Calculated properties

Formula, Symmetry, Theory, Index of refraction, Δn, measured
Ba5P4, Pnma, "r²SCAN, of the electrons alone, at long wavelengths", 2.888, 0.046, -
ordered In0.5Ga0.5O, Pbca, "r²SCAN, of the electrons alone, at long wavelengths", 2.713, 0.383, -
α-quartz silica, P3_221, "r²SCAN, of the electrons alone, at long wavelengths", 1.543, 0.009, "refractive index = 1.553 (quartz, at 589.3 nm, 293 K), size of the birefringence = 0.009 (quartz, approximate value)"
BaYCuSe3, Cmcm, "r²SCAN, of the electrons alone, at long wavelengths", 2.599, 0.163, -
NbVO5, Pnma, "r²SCAN, of the electrons alone, at long wavelengths", 2.197, 0.042, -
La3SmFe4O12, Pm, "HSE06, on the structure from r²SCAN+U, of the electrons alone, at long wavelengths", 2.278, 0.028, -
fergusonite lutetium niobate, C2/c, "HSE06, of the electrons alone, at long wavelengths", 2.075, 0.111, -
1T-HfS2, P-3m1, "r²SCAN, of the electrons alone, at long wavelengths", 2.741, 0.787, refractive index = 2.49
marcasite-type ruthenium diarsenide, -, "r²SCAN, of the electrons alone, at long wavelengths", 4.425, 0.742, -
α-thorium silicate, -, "HSE06, of the electrons alone, at long wavelengths", 1.832, 0.061, "refractive index = 1.8 (tetragonal, single value listed)"
Sr2ScNbO6, P2_1/c, "r²SCAN, of the electrons alone, at long wavelengths", 2.124, 0.008, -
3C-SiC, F-43m, "r²SCAN, of the electrons alone, at long wavelengths", 2.554, 0.000, "refractive index = 2.66 (beta, at 568 nm); SiC (α (4H or 6H)): size of the birefringence = 0.043 (single crystal, at 589 nm)"
cubic magnesium peroxide, -, "r²SCAN, of the electrons alone, at long wavelengths", 1.688, 0.000, -
ZnMoO4 (zinc molybdate), P-1, "r²SCAN, of the electrons alone, at long wavelengths", 1.883, 0.063, -
AgAuCl4 (silver tetrachloroaurate), C2/c, "r²SCAN, of the electrons alone, at long wavelengths", 2.135, 0.403, -
Ba3SrLa8F32, P1, "PBE0, of the electrons alone, at long wavelengths", 1.590, 0.011, -
brookite titanium dioxide, -, "HSE06, of the electrons alone, at long wavelengths", 2.368, 0.096, "refractive index = 2.59 (brookite), size of the birefringence = 0.117 (brookite, single crystal, at 589 nm)"
CdIn2GeN4, Pmn2_1, "r²SCAN, of the electrons alone, at long wavelengths", 2.683, 0.022, -
Ag2GeS3, Cmc2_1, "r²SCAN, of the electrons alone, at long wavelengths", 2.682, 0.154, -
Bi2Si2O7, C2/m, "r²SCAN, of the electrons alone, at long wavelengths", 1.994, 0.144, -
Ca5Pb2SnBr16, Cm, "HSEsol, of the electrons alone, at long wavelengths", 1.838, 0.031, -
zircon-type yttrium orthovanadate, -, "r²SCAN, of the electrons alone, at long wavelengths", 1.991, 0.189, "refractive index = 1.98 (zircon type, at 589 nm, synthetic), size of the birefringence = 0.2225 (single crystal, at 633 nm, 298 K)"
LiSr4B3N6, Im-3m, "HSEsol, of the electrons alone, at long wavelengths", 1.952, 0.000, -
beta-gallium(III) selenide, Cc, "r²SCAN, of the electrons alone, at long wavelengths", 2.634, 0.083, Ga2Se3 (F-43m): refractive index = 2.7 (Wemple-DiDomenico fit to the index from reflectance below the gap)